Volume: theory against experiment

Rb2C2O4 (P21/c)
- calculated, r²SCAN: 16.73 Å³/atom
- experiment: 16.82 Å³/atom (diffraction)

InTeI (P21/c)
- calculated, PBE: 45.3 Å³/atom
- calculated, PET-OMat-S+D3(BJ) (machine-learned potential): 35.32 Å³/atom
- calculated, rev-vdW-DF2: 38.92 Å³/atom
- experiment: 38.96 Å³/atom (diffraction)

Li9Ge4 (Cmcm)
- calculated, r²SCAN: 15.48 Å³/atom
- experiment: 16.61 Å³/atom (diffraction)

C7H6AgF3N2O2 (P-1)
- calculated, r2SCAN+rVV10: 10.15 Å³/atom
- calculated, rVV10: 10.45 Å³/atom
- calculated, r2SCAN+D3(BJ): 10.28 Å³/atom
- experiment: 10.90 Å³/atom (293 K, diffraction)